Calculated properties

| compound | symmetry | system | lab value | functional | remark | result |
|---|---|---|---|---|---|---|
| trigonal In3P2Sb | P3m1 | - | - | PBE+D4 | - | C44 21.32 GPa; Poisson's ratio from the Hill-averaged bulk and shear moduli 0.304; hardness (Vickers, empirical estimate) 3.676 GPa; vL (polycrystal) 4.126 km s⁻¹; polycrystalline transverse sound velocity 2.189 km s⁻¹; Debye temperature (elastic) 237.7 K |
| hexagonal diamond Si | - | - | Si (Fd-3m): Poisson's ratio = 0.28 (298 K), Vickers hardness = 12 GPa, longitudinal speed of sound = 8600 m/s, transverse speed of sound = 5.84 km/s (approximate, anisotropic); Si (diamond, Fd-3m): Debye temperature = 645 K (300 K) | PET-MAD-S 1.6 (machine-learned potential) | - | C44 45.99 GPa; Poisson's ratio from the Hill-averaged bulk and shear moduli 0.237; hardness (Vickers, empirical estimate) 8.385 GPa; vL (polycrystal) 8.360 km s⁻¹; polycrystalline transverse sound velocity 4.906 km s⁻¹; Debye temperature (elastic) 594.4 K |
| tetragonal MnCoAs | P4/nmm | - | - | PET-OMat-S (machine-learned potential) | - | C44 43.29 GPa |
| rhombohedral ordered In0.2Ga0.8N | R3m | - | - | SevenNet-0 (machine-learned potential) | - | C44 63.52 GPa; Poisson's ratio from the Hill-averaged bulk and shear moduli 0.305; hardness (Vickers, empirical estimate) 11.10 GPa; vL (polycrystal) 6.540 km s⁻¹; polycrystalline transverse sound velocity 3.462 km s⁻¹; Debye temperature (elastic) 495.7 K |
| tetragonal ordered KBr0.5I0.5 | P4/mmm | - | - | PET-OMAD-S (machine-learned potential) | - | C44 3.80 GPa |
| rhombohedral Mg2TiHfO6 | R3 | - | - | MACE-MPA-0 (machine-learned potential) | - | C44 68.07 GPa; Poisson's ratio from the Hill-averaged bulk and shear moduli 0.277; vL (polycrystal) 6.820 km s⁻¹; polycrystalline transverse sound velocity 3.788 km s⁻¹; Debye temperature (elastic) 561.1 K |
| hexagonal W3AlC2 | P6_3/mmc | - | - | PET-OMat-S (machine-learned potential) | - | C44 117.9 GPa |
| rhombohedral Cd2ScAl3O8 | R-3m | - | - | MACE-MPA-0 (machine-learned potential) | - | C44 54.62 GPa; Poisson's ratio from the Hill-averaged bulk and shear moduli 0.322; vL (polycrystal) 7.016 km s⁻¹; polycrystalline transverse sound velocity 3.597 km s⁻¹; Debye temperature (elastic) 533.3 K |
| trigonal InGa2As2Sb | P3m1 | - | - | MACE-MPA-0 (machine-learned potential) | - | C44 21.31 GPa |
| rhombohedral TlAuP2 | R3m | - | - | MACE-MPA-0 (machine-learned potential) | - | C44 7.00 GPa; Poisson's ratio from the Hill-averaged bulk and shear moduli 0.411; vL (polycrystal) 2.968 km s⁻¹; polycrystalline transverse sound velocity 1.152 km s⁻¹; Debye temperature (elastic) 133.7 K |
| tetragonal NbP | I4_1md | - | C44 = 109 GPa (tetragonal non-centrosymmetric, single crystal, 77 K, ultrasound pulse-echo) | PET-MAD-S 1.6 (machine-learned potential) | - | C44 98.21 GPa; Poisson's ratio from the Hill-averaged bulk and shear moduli 0.254; vL (polycrystal) 6.849 km s⁻¹; polycrystalline transverse sound velocity 3.931 km s⁻¹; Debye temperature (elastic) 516.0 K |
| tetragonal TaAl | P4/mmm | - | - | r2SCAN | - | C44 120.4 GPa; Hill shear modulus 48.93 GPa; Young's modulus (Voigt–Reuss–Hill average) 133.7 GPa; Poisson's ratio from the Hill-averaged bulk and shear moduli 0.366; vL (polycrystal) 4.723 km s⁻¹; polycrystalline transverse sound velocity 2.171 km s⁻¹ |
| trigonal Cd3Hg3Se2Te4 | P3m1 | - | - | PBEsol | doubtful | C44 12.26 GPa; Poisson's ratio from the Hill-averaged bulk and shear moduli 0.375; vL (polycrystal) 2.958 km s⁻¹; polycrystalline transverse sound velocity 1.322 km s⁻¹; Debye temperature (elastic) 139.5 K |
| Na3AgO | Pm-3m | - | - | PBEsol | - | C44 17.67 GPa; Poisson's ratio from the Hill-averaged bulk and shear moduli 0.240; vL (polycrystal) 4.160 km s⁻¹; polycrystalline transverse sound velocity 2.433 km s⁻¹; Debye temperature (elastic) 298.4 K |
| Hf3CrC2N2 | P4mm | - | - | MACE-MPA-0 (machine-learned potential) | - | C44 113.4 GPa |
| trigonal MgZn5STe5 | P3m1 | lattice parameters set to CdZn5STe5 values | - | PET-MAD-S 1.6 (machine-learned potential) | - | C44 17.59 GPa; Poisson's ratio from the Hill-averaged bulk and shear moduli 0.292; vL (polycrystal) 3.838 km s⁻¹; polycrystalline transverse sound velocity 2.080 km s⁻¹; Debye temperature (elastic) 227.6 K |
| rhombohedral ordered CdS0.5Te0.5 | R3m | - | - | MACE-MPA-0 (machine-learned potential) | - | C44 11.88 GPa; Poisson's ratio from the Hill-averaged bulk and shear moduli 0.347; vL (polycrystal) 3.381 km s⁻¹; polycrystalline transverse sound velocity 1.638 km s⁻¹; Debye temperature (elastic) 173.9 K |
| tetragonal ordered Nb0.5Ta0.5Mo | P4/mmm | - | - | PET-OMAD-S (machine-learned potential) | - | C44 40.98 GPa; Poisson's ratio from the Hill-averaged bulk and shear moduli 0.379; vL (polycrystal) 4.871 km s⁻¹; polycrystalline transverse sound velocity 2.151 km s⁻¹; Debye temperature (elastic) 285.1 K |
| hexagonal Ta2CO | P-6m2 | - | - | SevenNet-0 (machine-learned potential) | - | C44 36.30 GPa; Poisson's ratio from the Hill-averaged bulk and shear moduli 0.395; vL (polycrystal) 4.611 km s⁻¹; polycrystalline transverse sound velocity 1.924 km s⁻¹; Debye temperature (elastic) 288.9 K |
| TaP | I41md | - | - | PET-OMat-S (machine-learned potential) | - | C44 117.0 GPa; Poisson's ratio from the Hill-averaged bulk and shear moduli 0.263; vL (polycrystal) 5.732 km s⁻¹; polycrystalline transverse sound velocity 3.249 km s⁻¹; Debye temperature (elastic) 427.4 K |
| CuAlO2 | P3m1 | - | - | SevenNet-0 (machine-learned potential) | - | C44 13.14 GPa; Poisson's ratio from the Hill-averaged bulk and shear moduli 0.401; vL (polycrystal) 5.799 km s⁻¹; polycrystalline transverse sound velocity 2.354 km s⁻¹; Debye temperature (elastic) 353.6 K |
| rock-salt VN | - | - | VN (Fm-3m): C44 = 133 GPa (film, line-focus acoustic microscopy) | revPBE | doubtful: the cell's symmetry or starting geometry may have kept it from a lower structure | C44 127.0 GPa |
| trigonal LaYTi2O6 | P-3m1 | - | - | MACE-MPA-0 (machine-learned potential) | - | C44 67.90 GPa; Poisson's ratio from the Hill-averaged bulk and shear moduli 0.359; vL (polycrystal) 6.360 km s⁻¹; polycrystalline transverse sound velocity 2.985 km s⁻¹; Debye temperature (elastic) 419.5 K |
| rhombohedral GeC | R-3m | lattice parameters set to SiC values | - | PET-OMat-S (machine-learned potential) | - | C44 123.7 GPa |
| tetragonal AgAuO | P4/mmm | - | - | PBEsol | - | C44 3.62 GPa |
| Cu | - | - | C44 = 75.3 GPa (fcc), Poisson's ratio = 0.35 (fcc, 293 K), longitudinal speed of sound = 5010 m/s (298 K, rolled), transverse speed of sound = 2320 m/s (A1 (fcc)), Debye temperature = 343 K (compiled low-temperature limit) | PBEsol | - | C44 94.20 GPa; Poisson's ratio from the Hill-averaged bulk and shear moduli 0.342; vL (polycrystal) 5.188 km s⁻¹; polycrystalline transverse sound velocity 2.542 km s⁻¹; Debye temperature (elastic) 378.0 K |
| Y2NiSi3 | P-6m2 | - | - | PET-OMat-S (machine-learned potential) | - | C44 61.00 GPa; Poisson's ratio from the Hill-averaged bulk and shear moduli 0.295; vL (polycrystal) 5.647 km s⁻¹; polycrystalline transverse sound velocity 3.043 km s⁻¹; Debye temperature (elastic) 382.4 K |
| trigonal Hg3SSeTe | P3m1 | - | - | PBE | doubtful | C44 11.66 GPa; Poisson's ratio from the Hill-averaged bulk and shear moduli 0.368; vL (polycrystal) 2.750 km s⁻¹; polycrystalline transverse sound velocity 1.256 km s⁻¹; Debye temperature (elastic) 133.5 K |
| fluorite-type PtAl2 | - | - | - | WC | - | C44 42.54 GPa |
| rhombohedral LiNbTeO6 | R3 | - | - | PET-OMat-S (machine-learned potential) | - | C44 112.9 GPa; Poisson's ratio from the Hill-averaged bulk and shear moduli 0.183; vL (polycrystal) 6.796 km s⁻¹; polycrystalline transverse sound velocity 4.231 km s⁻¹; Debye temperature (elastic) 608.8 K |
| trigonal Ag9InGeBi | P3m1 | - | - | PET-OMAD-S (machine-learned potential) | - | C44 15.27 GPa |
| rhombohedral CaAg4Sb2 | R-3m | - | - | MACE-MPA-0 (machine-learned potential) | - | C44 11.16 GPa |